Calculated properties

formula	space group	theory	calculated bandgap [eV]	measured
rhombohedral TeSe₂	R3̄m, rhombohedral	HSE06+D3	0.35	-
trigonal Mg₃Zn₃Mn₂Mo₇ON₁₄	P3m1, trigonal	HSE06 hybrid DFT	1.01	-
CdSe	P42/mnm	HSE06 hybrid DFT	1.65	CdSe (P63mc): band gap = 1.8 eV (295 K)
monoclinic KVWO₆	Cc, monoclinic	DD-r²SCANH with spin-orbit coupling	4.31	-
tetragonal Hf₄Zr₆Co₉AuSn₂Bi₈	P4̄, tetragonal	HSE06 hybrid DFT	1.19	-
orthorhombic KCrF₃	Pnma, orthorhombic	HSE06 hybrid DFT	3.81	-
ZnBe4Se5	I-4	DD-r²SCANH with spin-orbit coupling	3.98	-
rhombohedral KCu₃S₂	R3̄m, rhombohedral	DD-r²SCANH with spin-orbit coupling	2.49	KCu3S2 (C2/m): band gap = 1.46 eV (powder, UV-vis absorption)